Simulation summary

V2SnO6 in P-31m, spins ferromagnetic; DFT-r2SCAN; a-axis length: 4.886 Å; lattice constant c: 4.519 Å; mass per unit volume: 5.627 g/cm^3; ⟨dNN⟩: 1.935 Å
HfTiP in P-62m, -0.5% uniaxial strain along [11-20]; DFT-r2SCAN; a-axis length: 6.768 Å; lattice constant c: 3.624 Å; mass per unit volume: 8.946 g/cm^3; ⟨dNN⟩: 2.581 Å; distance from hafnium to the closest atom in its first coordination shell: 2.729 Å; maximum first-shell Hf–neighbour separation r_max: 3.024 Å
C2H9N11O8 in C2/c, monoclinic, under 0.5 GPa; r2SCAN+D3(BJ); a-axis length: 11.52 Å; unit-cell parameter b: 8.084 Å; mass per unit volume: 1.984 g/cm^3; ⟨dNN⟩: 1.142 Å; distance from carbon to the closest atom in its first coordination shell: 1.311 Å; maximum first-shell C–neighbour separation r_max: 1.369 Å [experiment: C2H9N11O8 (C2/c): a = 11.892, b = 8.131, c = 13.038 Å (295 K, X-ray diffraction, on the paper's own axes)]
Ti3Nb3Ge4 in Amm2, orthorhombic; DFT-r2SCAN; a-axis length: 3.509 Å; unit-cell parameter b: 9.611 Å; lattice constant c: 9.668 Å; mass per unit volume: 7.261 g/cm^3; ⟨dNN⟩: 2.580 Å; distance from niobium to the closest atom in its first coordination shell: 2.630 Å